crystal	space group	method	bulk modulus [GPa]	observed
bcc niobium	-	revPBE	167	bulk modulus = 173.03 GPa (single crystal, from measured elastic constants)
Cd3 Co1 O4	Pm, #6	MACE-MPA-0 (machine-learned potential)	99	-
zinc-blende GaSb	F-43m	PET-OMat-S (machine-learned potential)	46	bulk modulus = 56 GPa (polycrystal, 298 K)
Au3 Pd1	P-6m2, #187	EAM (force field)	171	-
platinum (Pt)	Fm-3m, #225	DFT (PBEsol)	283	bulk modulus = 278.3 GPa (300 K)
niobium phosphide (NbP)	I4<sub>1</sub>md, #109	DFT (PBEsol)	203	bulk modulus = 207 GPa (synchrotron XRD in a diamond anvil cell)
Co3 Fe1	P-3m1, #164	PET-OMat-S (machine-learned potential)	133	-
ScBiFe2O6	R3	MACE-MPA-0 (machine-learned potential)	132	-
Cd3 Mg1 O6 Zn2	P31m, #157	DFT (PBEsol)	113	-
C3 Nb2 Ta1	P-3m1, #164	SevenNet-0 (machine-learned potential)	295	-
F8 Fe1 Mn3	P2/m, #10	SevenNet-l3i5 (machine-learned potential)	78	-
Ba3 Hf1 O9 Ti2	Amm2, #38	MACE-MPA-0+D3(BJ) (machine-learned potential)	130	-
Cu	Fm-3m	MEAM (force field)	142	bulk modulus = 140 GPa (fcc)
Ba2 Gd1 O6 Sb1	Fm-3m, #225	MACE-MPA-0+D3(BJ) (machine-learned potential)	128	-
Ag1 Al1 Co1 Ru1	F-43m, #216	DFT (PBE)	165	-
Hg3S2Te	P3m1	PET-OMAD-S (machine-learned potential)	49	-
ordered HfS<sub>0.5</sub>Se<sub>1.5</sub>	P3m1, #156	r2SCAN+rVV10	36	-
ordered W<sub>0.375</sub>Mo<sub>0.625</sub>N	C2/m, #12	PET-OMat-S (machine-learned potential)	350	-
O5 Sn1 W1	Pmc2<sub>1</sub>, #26	PET-OMAD-S (machine-learned potential)	31	-
Al5 As6 B1	P3m1, #156	MACE-MPA-0 (machine-learned potential)	79	-
Ba1 In3 Na1 P4	P-43m, #215	PBE+D4	43	-
Al1 Ga1 In1 P3	P3m1, #156	DFT-LDA	82	-
ordered AlAs<sub>0.5</sub>Sb<sub>0.5</sub>	R3m, #160	PET-OMat-S+D3(BJ) (machine-learned potential)	61	-
simple cubic bismuth	-	DFT (PBE)	46	Bi (I, R-3m): bulk modulus = 31.5 GPa